DFT results

crystal & symmetry & lab value & theory & volume per atom [Å3/atom] \\
\hline
TiO2 & C2/c & TiO2 (P42/mnm): volume = 10.41 Å³/atom (diffraction) & DFT-r2SCAN & 14 \\